First-principles data

1. tetragonal BSb (boron antimonide) (P42/mnm): PBEsol cell volume per atom 19 Å3/atom
2. AlV3C2N2 (P-6m2): PBEsol cell volume per atom 9 Å3/atom
3. orthorhombic Ni2AgSn (Ama2), at 8 GPa: PBEsol cell volume per atom 14 Å3/atom
4. SrCuAs (P4/nmm): PBEsol cell volume per atom 21 Å3/atom
5. tetragonal BaCuTe2 (P4/nmm), -0.5% biaxial strain in the (001) plane: PBEsol cell volume per atom 29 Å3/atom
6. FeNi5 (P-62m): r²SCAN cell volume per atom 11 Å3/atom
7. monoclinic SbAlCl6 (C2/m), -1% biaxial strain in the (010) plane: CHGNet 0.3.0+D3(BJ) (machine-learned potential) cell volume per atom 27 Å3/atom
8. monoclinic PbSn4HgSe6 (P2/m), +3% biaxial strain in the (010) plane: r²SCAN cell volume per atom 28 Å3/atom
9. Nb3Ru4Ge4 (Immm): r²SCAN cell volume per atom 16 Å3/atom
10. trigonal Ta2TiSiC4 (P3m1), -1% biaxial strain in the (10-10) plane: N12 cell volume per atom 12 Å3/atom
11. zinc gallate spinel, +0.8% uniaxial strain along [001]: GFN1-xTB (tight binding) cell volume per atom 12 Å3/atom
12. cubic Yb2FeH6 (Fm-3m): r²SCAN cell volume per atom 9 Å3/atom
13. monoclinic Cr3Hf2Ta3C8 (P2/m): PET-OMat-S (machine-learned potential) cell volume per atom 11 Å3/atom
14. Cu4Co8Sn3Si (R-3m), at 2 GPa: r²SCAN (remark: doubtful) cell volume per atom 12 Å3/atom
15. cubic Cs2KAsF6 (Fm-3m): r²SCAN cell volume per atom 20 Å3/atom
16. Ca2CoZn2 (Immm): PET-OMat-S (machine-learned potential) cell volume per atom 22 Å3/atom
17. tetragonal ordered Cd0.25Zn0.75Te (I-42m): HSE06 cell volume per atom 30 Å3/atom
18. orthorhombic Ni2AgAl5 (Imm2): PBEsol cell volume per atom 14 Å3/atom
19. rhombohedral Ta2Mo5 (R-3m), +2% biaxial strain in the (10-10) plane: PBEsol cell volume per atom 16 Å3/atom
20. C5H5BrNO4Re (P-1), at 1 GPa: r2SCAN+D3(BJ) cell volume per atom 11 Å3/atom [experimental value: C5H5BrNO4Re (P-1) at ambient pressure: volume 12.58 Å³/atom (293 K, diffraction)]
21. orthorhombic Ti5TaFe6 (Immm): PBEsol cell volume per atom 13 Å3/atom
22. trigonal Au5In2Sn2 (P-3m1), at 2 GPa: PBEsol+D3(BJ) cell volume per atom 20 Å3/atom
23. trigonal V4Mo3Os2 (P-3m1), at 8 GPa: r²SCAN cell volume per atom 14 Å3/atom
24. orthorhombic TiSe3 (titanium triselenide) (Cmcm), -1.2% biaxial strain in the (010) plane: r2SCAN+D3(BJ) cell volume per atom 21 Å3/atom
25. orthorhombic TaTi3C2Si2 (Pmm2), at 3 GPa: MACE-MPA-0 (machine-learned potential) cell volume per atom 13 Å3/atom
26. cubic Cu3IrCd8 (Pm-3m): HISS cell volume per atom 21 Å3/atom
27. trigonal Hf6CO2 (P-31m): r2SCAN+rVV10 cell volume per atom 15 Å3/atom
28. orthorhombic MnFe5Co6 (Cmmm): PBEsol (remark: doubtful) cell volume per atom 11 Å3/atom
29. tetragonal Sn2TiO4 (P42/mbc), -1.5% uniaxial strain along [110]: PET-OMAD-S (machine-learned potential) cell volume per atom 15 Å3/atom
30. orthorhombic YZn4Ga2 (Cmmm), at 5 GPa: r2SCAN+SOC cell volume per atom 16 Å3/atom
31. Cu2C3S3 (P-1), at 12 GPa: PBEsol cell volume per atom 12 Å3/atom
32. CdSe (P42/mnm), +3% biaxial strain in the (100) plane: PET-OMat-S (machine-learned potential) cell volume per atom 32 Å3/atom [experimental value: unstrained CdSe (P63mc): volume 28.05 Å³/atom (diffraction)]